## CsCN3O6 (P21/c)
DFT-r2SCAN results
average volume per atom: 15 Å3/atom
observed: volume = 14.37 Å³/atom (163 K, diffraction)

## Fr2Pd3S4 (Fmmm)
r2SCAN + SOC results
valence-band spin splitting: 0.00 meV
spin-splitting parameter α of the valence band: 0.00 eV Å
energy separation of the spin-split conduction bands: 0.00 meV
spin-splitting coefficient α for conduction electrons: 0.00 eV Å

## KAgPuBr6 (P-31c)
DFT-HSE06 results
computed min. direct gap: 1.48 eV

## K2TlF3 (C2/m)
DFT-r2SCAN results
computed band-gap energy: 4.3 eV